Calculated properties

Q: What does DD-RSH-CAM with spin-orbit coupling give for Ga8As7P (F-43m)?
A: The calculated bandgap is 1.52 eV.

Q: What does HSE give for Li4Bi2O5 (P-1)?
A: The calculated bandgap is 3.55 eV.

Task: estimate the an optimally tuned hybrid with spin-orbit coupling result for CsCuHfSe3 (Cmcm).
Answer: calculated bandgap 1.45 eV
Experiment gives it a band gap of 1.2 eV (powder, diffuse reflectance).

Task: estimate the r²SCAN result for YSc4Zr (Amm2).
Answer: calculated bandgap 0.00 eV

Task: estimate the HSE result for Ca2Ge2As3P (C2).
Answer: calculated bandgap 1.20 eV

Q: What does HSE give for chalcopyrite MgSiP2?
A: The calculated bandgap is 1.99 eV.
Measurements on it find a band gap of 2.34 eV (chalcopyrite, UV-vis-NIR transmittance).

Q: What does HSE give for MgZn2P2 (P-3m1)?
A: The calculated bandgap is 1.24 eV.

Q: What does r²SCAN give for LaTa2N4 (Cmcm)?
A: The calculated bandgap is 0.00 eV.

Task: estimate the r²SCAN result for Mo2Al (P-3m1).
Answer: calculated bandgap 0.00 eV

Task: estimate the HSE result for Na2GeTeO6 (P-31c).
Answer: calculated bandgap 5.02 eV

Q: What does r2SCAN+rVV10 give for VSe5 (P-1)?
A: The calculated bandgap is 0.88 eV.

Task: estimate the GGA-PBEsol result for SrZn3Ga (I4mm).
Answer: calculated bandgap 0.00 eV

Q: What does HSE06+D3 give for Sb3AsSe6 (P2_1/m)?
A: The calculated bandgap is 0.39 eV.

Task: estimate the HSE result for MgZr2O5 (Cmcm).
Answer: calculated bandgap 6.03 eV

Q: What does r²SCAN give for C15 LaRu2 (Fd-3m)?
A: The calculated bandgap is 0.00 eV.
As measured, LaRu2 (Fd-3m) has a band gap of 0 eV (Laves, a metal, no gap).

Q: What does GW (G0W0 from r2SCAN) give for BeP2 (C2/c)?
A: The calculated bandgap is 1.79 eV.